Calculated properties

With SCAN+rVV10, we obtain for the neutral C interstitial (C_i) in hexagonal Co2PdNi (P-6m2) (simulation box of 36 atoms) a DOS within ~0.4 eV of E_F of 0.935 states/eV per atom, a spin polarization around the Fermi energy of -65.82 % and a largest on-site spin moment of 2.049 Bohr magnetons.
With DFT (PBEsol), we obtain for the (100) orthorhombic ordered PbSe0.5Te0.5 surface (Pmn21) (film thickness 11.1 Å) an E_vac − E_CBM of 4.12 eV.
With DFT-LDA, we obtain for orthorhombic MnNi5Ga2 (Fmmm) a calculated bandgap energy of 0.00 eV.
Calculations on the (11-20) trigonal BaBePH surface (P3m1) (film thickness 6.0 Å) with r²SCAN+D4 yield an E_vac − E_CBM of 2.35 eV.
Calculations on the (001) orthorhombic GaAl2PAs2 surface (Immm) (film thickness 22.7 Å) with v2-sregTM yield a DOS within ~0.2 eV of E_F of 0.362 states/eV per atom.
With DFT (PBEsol), we obtain for the (100) monoclinic AlB2P2As surface (C2) (film thickness 5.1 Å) a γ_surf of 1.34 J m-2.
Calculations on the (100) monoclinic MgSnFeF6 surface (C2) (film thickness 5.3 Å) with HSE12s yield a valence band maximum below the vacuum level of 6.65 eV.
With DFT (PBEsol), we obtain for the (100) orthorhombic MoCoP surface (Pnma) (film thickness 5.7 Å) a DOS within ~0.2 eV of E_F of 1.046 states/eV per atom.
Calculations on a neutral vacancy on the Hf sublattice (VHf) (12-fold site) in monoclinic HfZrS3Te (P2/m) (vs. pure elements, 24 atoms/cell) with HSE06+D3(BJ) (remark: doubtful: it includes the strain energy of another functional's geometry) yield a ΔE_f of 6.46 eV.
With HSE06 hybrid DFT, we obtain for rhombohedral CdZn5S3Se3 (R3) a calculated widest DOS gap near the Fermi level E_F of 2.317 eV and a calculated occupied-unoccupied gap of 2.317 eV.
Calculations on a neutral vacancy on the Sb sublattice (VSb) in cubic Zr6BiSb (Pm-3) (simulation box of 32 atoms) with HSE06 hybrid DFT yield a DOS within ~0.4 eV of E_F of 1.026 states/eV per atom.
Calculations on orthorhombic Sc2HfS4 (Cmmm) with HSE06 hybrid DFT yield a DOS within ~0.4 eV of E_F of 0.347 states/eV per atom.
With r²SCAN+rVV10, we obtain for the (100) tetragonal YRu2GeSi surface (I4mm) (film thickness 4.2 Å) (remark: doubtful: it includes the strain energy of another functional's geometry) a γ_surf of 2.37 J m-2.
Calculations on the (111) L12 zirconium trialuminide surface (film thickness 4.7 Å) with HSE06 hybrid DFT (remark: doubtful: it includes the strain energy of another functional's geometry) yield a γ_surf of 1.38 J m-2.
With PET-OMat-S (machine-learned potential), we obtain for monoclinic MnFeAu4Pd3 (Cm) a ΔH_f of -0.13 eV/atom.
With DFT (PBEsol), we obtain for the (100) orthorhombic Au2Ag surface (Cmcm) (film thickness 4.1 Å) (remark: doubtful) a DOS within ~0.2 eV of E_F of 0.305 states/eV per atom.
With DD-RSH-CAM, we obtain for P substituting for O (2-fold site) in CuSiO3 (Pmma) (1 in 18) (remark: not the ground state; doubtful) a calculated widest DOS gap near the Fermi level E_F of 2.866 eV. Experiment gives undoped CuSiO3 (dehydrated dioptase, R-3) a band gap of 3.52 eV (powder, 300 K, UV-VIS reflectance).
Calculations on Sb substituting for V in alpha-Sr2VO4 (I4/mmm) (1 in 5) with HISS yield a total spin magnetic moment of the cell of 5 Bohr magnetons and a largest on-site spin moment of 1.052 Bohr magnetons.
With DFT-LDA, we obtain for a neutral vacancy on the Hf sublattice (VHf) in a sheet of hafnium triselenide (simulation box of 32 atoms) (remark: doubtful) a work function of 5.59 eV.
With optPBE-vdW, we obtain for tetragonal K2LaReN4 (I-4) a directionally averaged hole effective mass (harmonic mean) of 2.600 m₀.
Calculations on Mg substituting for Ga (next to 4 N) in Ga3N2As (P63mc) (1 in 24) with r2SCAN meta-GGA yield a calculated occupied-unoccupied gap of 0.000 eV.
With r2SCAN meta-GGA, we obtain for Lu incorporated on the Y sublattice (LuY) in tetragonal Y2Pt9Sb (P4/mmm) (site fraction 1/4) a substitution energy of -0.25 eV.
Calculations on Ti incorporated on the Zr sublattice (TiZr) (site 2 of 3) in trigonal ordered Hf0.5Zr0.5C (P3m1) (site fraction 1/9) with DFT-LDA yield a DOS within ~0.4 eV of E_F of 0.156 states/eV per atom.
Calculations on ZrInTe (I4/mmm) with MACE-MPA-0 (machine-learned potential) (remark: without LO-TO splitting) yield a highest phonon wavenumber at q = 0 (without LO–TO splitting) of 176 cm⁻¹.
With r2SCAN meta-GGA, we obtain for the (110) surface of RhPd8 (I4/mmm) (17.4 Å film) a γ_surf of 1.72 J m-2.
Calculations on a thin film exposing the (10-11) face of Ti3In2 (≈8-Å-thick layer, film plane {411} in the underlying cubic frame) with HSE06 hybrid DFT yield a calculated bandgap energy of 0.00 eV.
Calculations on the (100) tetragonal Fe3S surface (I-4) (film thickness 8.9 Å) with HSE06 hybrid DFT yield a net magnetic moment μ of 2.14 μB per atom.
Calculations on Y5P4Sb (R-3m) with DFT (PBEsol) yield a lowest ω_opt(Γ) (< 0 if imaginary) of 71.79 cm⁻¹.
With HSE06+D3(BJ), we obtain for a 2D form of h-ditungsten trinitride (2-layer) a calculated bandgap energy of 0.00 eV.
With HSE06 hybrid DFT, we obtain for the (010) monoclinic AuCuNi3Sn2 surface (Cm) (film thickness 7.8 Å) a work function of 4.62 eV.
With r²SCANh, we obtain for a neutral vacancy on the O sublattice (VO) (4-fold site) in rhombohedral BaSrBiSbO6 (R3) (simulation box of 30 atoms) a calculated widest DOS gap near the Fermi level E_F of 2.440 eV and a calculated occupied-unoccupied gap of 2.440 eV.
Calculations on La3GaO (P4/mmm) with MACE-MPA-0 (machine-learned potential) (remark: doubtful: it relaxed to a cell whose proportions differ from the given one's by over 8%) yield a volume per atom of 24.3 Å³/atom.